Calculated properties

| Crystal | Space group | System | Functional | Remark | Result | expt. |
|---|---|---|---|---|---|---|
| trigonal lanthanum scandium oxide (LaScO<sub>3</sub>) | #156 | external pressure of 8 GPa | DFT-HSE06 | - | calculated smallest direct gap 5.474 eV | LaScO3 (Pnma) at ambient pressure: band gap 6.0 eV (onset of optical conductivity) |
| InGaAl2O6 | R3 | +1.6% biaxial strain in the (0001) plane | PET-OMat-S (machine-learned potential) | - | energy relative to the unstrained cell 6.970 meV/atom; mean in-plane stress, positive in tension 6.781 GPa | - |
| MnFe2 | C2/m | - | DFT (LDA) | - | density of states within about 0.4 eV of the Fermi level 1.359 states/eV per atom; largest spin moment on one atom 1.019 μB | - |
| tetragonal PbYPSe | #123 | - | DFT-PBE | - | density 6.457 g/cm³; mean distance to the nearest neighbour 2.959 Å; lattice constant a 4.185 Å; lattice constant c 5.962 Å; mean distance from the Se site to its 6 nearest neighbours 2.966 Å | - |
| monoclinic ordered Sn<sub>0.2</sub>Si<sub>0.1</sub>Ge<sub>0.7</sub>C | #5 | [100]–[001] shear strain: +1.5% | PBE+D3(BJ) | - | calculated smallest direct gap 1.422 eV | - |
| orthorhombic CaBr<sub>2</sub> | - | +1.2% (100) biaxial strain | DFT-PBEsol | without LO-TO splitting | top optical phonon 204 cm⁻¹ | - |
| trigonal Pt-Cu-Al compound Pt<sub>2</sub>CuAl<sub>2</sub> | #156 | - | DFT-PBEsol | - | density 10.87 g/cm³; mean distance to the nearest neighbour 2.482 Å; lattice constant a 4.164 Å; lattice constant c 5.163 Å; mean distance from the Pt site to its 11 nearest neighbours 2.668 Å | - |
| CuPt-ordered In<sub>0.5</sub>Ga<sub>0.5</sub>Sb | - | - | PET-OMat-S (machine-learned potential) | - | volume 33 Å³ per atom | - |
| Mg2TiSiO6 | R3 | +3% uniaxial strain along [0001] | DFT (LDA) | - | energy relative to the unstrained cell 7.213 meV/atom; uniaxial stress, positive in tension 8.129 GPa | - |
| rhombohedral ordered InP<sub>0.5</sub>Sb<sub>0.5</sub> | #160 | uniaxially strained by +1.5% along [0001], zero transverse strain | CHGNet 0.3.0 (machine-learned potential) | - | energy relative to the unstrained cell 1.517 meV/atom; uniaxial stress, positive in tension 0.999 GPa | - |
| Li5Sb | R32 | +1.6% biaxial strain in the (0001) plane | DFT-PBE | - | strain normal to the (0001) plane -0.507 % | - |
| 6H-SiC | #186 | [11-20] axis strained uniaxially by -0.5% | PET-MAD-S 1.6 (machine-learned potential) | - | energy relative to the unstrained cell 0.343 meV/atom; uniaxial stress, positive in tension -2.144 GPa | - |
| hexagonal Ir<sub>3</sub>LaGeSi | #191 | - | DFT-PBE | doubtful | density of states within about 0.4 eV of the Fermi level 0.292 states/eV per atom | - |
| gray Se | - | - | MS2 | - | volume 29 Å³ per atom | volume 27.10 Å³/atom (diffraction) |
| HfMoN2 | P-3m1 | - | DFT-r2SCAN | - | lattice constant a 2.959 Å; lattice constant c 5.752 Å; density 11.52 g/cm³; mean distance to the nearest neighbour 2.229 Å | - |
| trigonal InB<sub>3</sub>N<sub>4</sub> | #156 | - | DFT-PBE | - | density 5.232 g/cm³; mean distance to the nearest neighbour 1.609 Å; lattice constant a 2.780 Å; lattice constant c 9.638 Å; mean distance from the B site to its 4 nearest neighbours 1.650 Å | - |